Simulation summary

LDA predicts that neutral V_O (next to 1 Be) in BeZnO2 [P3m1] (36-atom cell) has a computed largest E_g near the Fermi energy of 2.359 eV and a computed occupied-unoccupied gap of 2.359 eV.
PBE+D3(BJ) gives a sheet of BiSbSe2Te [R-3m] (3 layers) a computed band gap of 0.4 eV. In the lab, bulk BiSbSe2Te (alloy, R-3m) shows a band gap of 0.26 eV (5 K, onset of infrared transmittance).
PBEsol gives Cd9Zn2HgS12 [Cm] an atomic volume of 24 Å^3/atom.
PBEsol predicts that Fe_Ga (site 1 of 3) in ordered Ga0.75Al0.25As [Pm] (1 in 12) has a lattice parameter along the a axis of 6.600 angstrom, a cell parameter along the b axis of 4.005 angstrom, a unit-cell parameter c of 6.932 angstrom, a mean dopant-site bond length (CN = 4) of 2.394 angstrom and a ΔV/V (per-atom volumes) of -0.426 %.
PBEsol predicts that the (10-10) surface of Li3N [P6/mmm] (12.5 Å film) has a ⟨d_NN⟩ of 2.003 angstrom, a z_max − z_min of the slab's atomic positions of 11.46 angstrom and a smallest interatomic separation of 1.923 angstrom.
r2SCAN predicts that the (100) face of ordered Ga0.8Al0.2Sb [Imm2] (8.8 Å film) has an electron affinity (EA) of 3.9 eV.
HSE03 gives beta-H2NiO2 a magnetic moment per atom of 0.4 μ_B/atom.
PBEsol predicts that Ti4CN3 [P4/mmm] has a density of electronic states g(E) within roughly 0.2 eV on either side of the Fermi level of 0.382 states/eV per atom, a polycrystalline shear modulus in the Voigt-Reuss-Hill approximation of 207.5 GPa, a Young's modulus (Voigt–Reuss–Hill average) of 502.9 GPa, an elastic constant C11 of 554.1 GPa, an elastic constant C12 of 197.2 GPa and an elastic constant C13 of 123.2 GPa.
PW91 predicts that C_N (site 4 of 5) in Sc2In2GaN5 [Cm] (1 in 15) has a total magnetization of the cell of 0.998 Bohr magnetons and a max. atomic spin moment m_s of 0.419 Bohr magnetons.
PBE gives a (100) thin film of TaW (about 11 Å thick) a density of electronic states g(E) within roughly 0.2 eV on either side of the Fermi level of 0.950 states/eV per atom.
PBE predicts that Ru2CoCuAl2 [Cmmm] has a lattice parameter along the a axis of 4.101 angstrom, a cell parameter along the b axis of 12.46 angstrom, a unit-cell parameter c of 3.030 angstrom, a calculated density of 8.118 g/cc, a ⟨d_NN⟩ of 2.535 angstrom and a smallest interatomic separation of 2.533 angstrom.
LDA gives neutral V_C (next to 1 Si and 3 Ta) in TaSiC2 [P63mc] (32-atom cell, from the pure elements) (remark: doubtful: it includes the strain energy of another functional's geometry) an E_f of 1.2 eV.
LDA predicts that MoTe4Br [P-1] (remark: doubtful) has a CBM effective mass of 0.36 m0.
PBE+D4 gives a nanosheet of In2Al2Se3Te3 [Pm] (2 layers) (remark: doubtful) a vacuum work function of 5.0 eV.
r2SCAN predicts that Ba2TiNbS6 [P-3m1] has a calculated density of 4.303 g/cc, a ⟨d_NN⟩ of 2.645 angstrom, a lattice parameter along the a axis of 6.858 angstrom, a unit-cell parameter c of 5.758 angstrom, an average distance between Ti and its 6 nearest neighbours of 2.447 angstrom and an average distance between Nb and its 6 nearest neighbours of 2.464 angstrom.
HSE06@PBE gives the (001) face of stishovite (SiO2) (4.0 Å film) a computed band gap of 3.9 eV. Experiment gives bulk SiO2 (P42/mnm) an optical gap of 8.75 eV (single crystal, 290 K, optical absorption threshold).
PBE predicts that defect chalcopyrite CdIn2Se4 [I-4] (remark: doubtful) has a low-frequency dielectric constant of 11.
PET-MAD-S 1.6 (machine-learned potential) predicts that Cd substituting for In in Pt5InP [P4/mmm] (1 in 4) has a substitutional energy of 0.6 eV.
HSE06 gives a nanosheet of BiSbS3 [R3m] (2 layers) a computed minimum direct band gap of 1.072 eV.
PW91 gives the (010) face of Ge2SiN4 [P21/m] (7.6 Å film) an electron affinity (EA) of 5.0 eV.
PET-OMAD-S (machine-learned potential) predicts that AuIn2Sn2 [Fmm2] (remark: doubtful) has a min. optical phonon freq. at Γ (imag. as negative) of 26.25 cm⁻¹.
PBE predicts that Li2CdSiO4 [C2221] has an atomic volume of 12 Å^3/atom. Experimentally, Li2CdSiO4 (Pnma) has a volume of 11.11 Å³/atom (diffraction).
PBEsol predicts that Mg2TiSiO6 [R3] (remark: doubtful) has a CBM effective mass of 5.44 m0.
PET-MAD-S 1.6+D3(BJ) (machine-learned potential) predicts that AlB3N4 [Cm] has a ΔE_mix vs. P63mc BN and P63mc AlN of 301.0 meV atom⁻¹.